According to DFT-LDA, the (101) surface of Mg2TiAu3 (space group P4/mmm) (6.0 Å film) has a work function φ of 3.72 eV.
At the GGA-PBEsol level, a neutral Ti vacancy in TiRu2IrCo4 (space group C2/m) (32-atom cell) (remark: doubtful: the cell isn't fully relaxed) shows a density of states within about 0.4 eV of the Fermi energy of 1.372 states/eV per atom, a spin polarization near the Fermi level of 0.44 %, a net spin magnetisation per cell of 0.747 μB and a maximum atom-resolved spin moment of 0.674 μB.
According to HSE06 hybrid DFT, the (11-20) surface of Ga2Al2P3As (space group P3m1) (9.7 Å film) has an electron affinity of 3.69 eV.
According to GGA-PBEsol, a (010)-oriented monoclinic CsPdTe surface (space group C2/m) (9.1-Å-thick slab) has an electron affinity of 4.03 eV.
According to r2SCAN meta-GGA, the (110) surface of V4MnAl (space group P4/mmm) (6.3 Å film) (remark: doubtful) has an average nearest-neighbor distance ⟨dNN⟩ of 2.542 Å, a distance between the top and bottom atomic planes of the slab of 4.506 Å and a minimum atomic pair distance r_min of 2.514 Å.
At the DFT-LDA level, a (010)-oriented orthorhombic Hg3Zn2SeTe4 surface (space group Imm2) (4.4-Å-thick slab) (remark: doubtful: it includes the strain energy of another functional's geometry) shows a surface energy of 0.27 J m-2.
Experiment gives undoped Sr2SnO4 (Cmce) an optical gap of 4.6 eV (roughly, at an unstated temperature, by optical absorption). At the optB88-vdW level, Si substituting for Sn in Sr2SnO4 (space group Cmce) (1 in 4) shows a calculated largest energy gap near the Fermi level of 2.938 eV and a calculated E_LUMO − E_HOMO of 2.938 eV.
According to rVV10, neutral hafnium on the titanium site in monoclinic HfTiS2Se2 (space group C2/m) (36-atom host supercell) has a density of states within about 0.4 eV of the Fermi energy of 0.201 states/eV per atom.
According to SevenNet-l3i5 (machine-learned potential), rhombohedral Ba3Sc4O9 (space group R-3m) has a G_Hill of 60.15 GPa, a VRH Young's modulus of 154.3 GPa, a stiffness matrix element C11 of 226.5 GPa, a stiffness matrix element C12 of 76.56 GPa, a stiffness matrix element C13 of 52.88 GPa and a stiffness matrix element C33 of 246.9 GPa.
According to OFR2, rhombohedral Sc2TeSe (space group R3m) has a density of states within about 0.4 eV of the Fermi energy of 0.471 states/eV per atom.
At the DFT-LDA level, an arsenic-on-sulfur substitution (next to 3 Cd and 1 Mg) in trigonal MgCdSSe (space group P3m1) (on 1 of 8 sublattice sites) (remark: doubtful: it includes the strain energy of another functional's geometry) shows a substitutional energy of 2.61 eV.
According to HSE06 hybrid DFT, a neutral vacant gold site in cubic GdAuCu4 (space group F-43m) (24-atom host supercell) has a density of states within about 0.4 eV of the Fermi energy of 0.348 states/eV per atom, a spin polarization near the Fermi level of -1.54 %, a net spin magnetisation per cell of 28.75 μB and a maximum atom-resolved spin moment of 7.101 μB.
According to HSE06 hybrid DFT, Sn2Ge3Se4Te (space group Cm) has a volume per atom of 26.3 Å3/atom.
At the optB88-vdW level, Ca2Rh2In7Sn (space group Pmm2) (middle pair) shows a density of states within about 0.4 eV of the Fermi energy of 0.300 states/eV per atom.
Experiment gives MgGeO3 (R-3) a volume of 9.67 Å³/atom (diffraction). At the HSE06 hybrid DFT level, ilmenite-type MgGeO3 (space group R-3) shows a volume per atom of 9.7 Å3/atom.
According to GGA-PBEsol, a (100)-oriented tetragonal CaAuAl surface (space group P4/nmm) (19.3-Å-thick slab) has a density of states within about 0.2 eV of the Fermi energy of 0.518 states/eV per atom.